First-principles data

strontium ruthenium phosphide SrRuP in P4/nmm, No. 129, (001) in-plane biaxial strain of -2.4% by HSE06 hybrid DFT → calculated band gap E$_{g}$ 0.0 eV
GaLa$_{4}$PS$_{2}$ in P2/m, No. 10 by HSE06 hybrid DFT → atomic volume 27 Å^3/atom
Hf$_{2}$PtS$_{5}$Se in P3m1, No. 156, -1% uniaxial deformation along [1-100] by r²SCAN+D3(BJ) → frequency of the lowest Γ-point optical mode (negative values denote imaginary frequencies) 20.87 cm-1
MoN (molybdenum mononitride) in P6$_{3}$/mmc, No. 194, under uniaxial strain of +1.5% in the [0001] direction, other dimensions fixed by HSE12 → calculated band gap E$_{g}$ 0.0 eV; vs observed: unstrained MoN (hexagonal, ordered, P63mc): band gap = 0 eV (a metal, no gap)
strontium aluminum titanium oxide SrAl$_{2}$TiO$_{6}$ in R-3, No. 148, constrained to the BaAl$_{2}$TiO$_{6}$ lattice by vdW-DF-C09 → calculated band gap E$_{g}$ 3.3 eV
C$_{2}$GeSi in P-4m2, No. 115 by PBE0 → calculated minimum vertical band gap 3.487 eV
La-Mn-Sn compound La$_{2}$MnSn in R3m, No. 160 by r2SCAN meta-GGA (remark: not the ground state) → formation energy from the elements -0.3 eV per atom
C$_{4}$GeSi$_{3}$Sn$_{2}$ in P3m1, No. 156 by r2SCAN meta-GGA → unit-cell parameter a 3.419 Å, cell parameter along the c axis 14.33 Å, calculated density 5.065 g/cm³, mean nearest-neighbour distance 2.025 Å, shortest center-to-vertex distance in the Ge coordination polyhedron 2.261 Å, maximum first-shell bond length around germanium 2.366 Å
barium phosphide BaP in C2/m, No. 12 by DFT-LDA (remark: doubtful: it includes the strain energy of another functional's geometry) → formation energy from the elements -1.0 eV per atom
Cs$_{2}$PtSTe in Imm2, No. 44 by DFT (PBEsol) → maximum zone-centre vibrational frequency of the computational cell 301.3 cm-1
In$_{4}$N$_{3}$P in P3m1, No. 156 by r2SCAN meta-GGA (remark: without LO-TO splitting) → maximum zone-center phonon frequency (no LO-TO splitting) 553 cm-1
Sc-Ir-Co-Ga compound ScIrCoGa in F-43m, No. 216 by BEEF-vdW → atomic volume 15 Å^3/atom
La-Zn-Ga-Al compound LaZn$_{2}$GaAl in Imm2, No. 44 by DFT (PBEsol) → atomic volume 19 Å^3/atom
Zn3CoN in P4/mmm by r2SCAN meta-GGA → atomic volume 12 Å^3/atom
BaS2O6 in R3 by DD-r²SCANH+SOC → calculated band gap E$_{g}$ 9.4 eV
barium strontium tin sulfide BaSrSnS$_{4}$ in Ama2, No. 40 by HSE06 hybrid DFT → calculated band gap E$_{g}$ 3.6 eV
Ca-Y-Ir-Rh compound CaYIrRh$_{3}$ in R3m, No. 160, sheared by +3.6% between the [0001] and [1-100] axes by mBEEF → calculated band gap E$_{g}$ 0.0 eV
Nb2TaIr in P42/mmc by DFT (PBEsol) → atomic volume 17 Å^3/atom
HfRuIrTl in F-43m by PET-OMAD-S (machine-learned potential) → longitudinal acoustic velocity (polycrystalline average) 4.357 km/s, transverse sound velocity v$_{t}$ of the polycrystalline aggregate 2.267 km/s, Debye characteristic temperature from elastic data 295.1 K
chalcopyrite zinc silicon diphosphide, pressure: 2.5 GPa by r2SCAN meta-GGA (remark: without LO-TO splitting) → maximum zone-center phonon frequency (no LO-TO splitting) 504 cm-1; vs observed: ZnSiP2 (I-42d) at ambient pressure: highest zone-centre phonon = 494 cm⁻¹ (optical phonon spectroscopy)
CaO (burnt lime), (111) in-plane biaxial strain of -1% by MS0 → ΔE vs. the undeformed cell 2.418 meV/atom, average in-plane normal stress (+ tensile, − compressive) -2.638 GPa
La2Ni8SiGe in Immm by r2SCAN meta-GGA → calculated density 8.184 g/cm³, mean nearest-neighbour distance 2.470 Å, unit-cell parameter a 5.193 Å, b lattice parameter 7.974 Å, cell parameter along the c axis 8.312 Å, average nearest-neighbor distance around Si (CN = 8) 2.400 Å
mercury zinc telluride HgZn$_{2}$Te$_{3}$ in C2, No. 5 by HSE06 hybrid DFT → calculated minimum vertical band gap 1.431 eV
GeSb$_{4}$SiZn$_{2}$ in I-4, No. 82 by HISS → hole effective mass (harmonic mean over directions) 0.152 m0, E$_{mix}$ (ref. ZnGeSb$_{2}$ and ZnSiSb$_{2}$, both I-42d) 0.211 meV/atom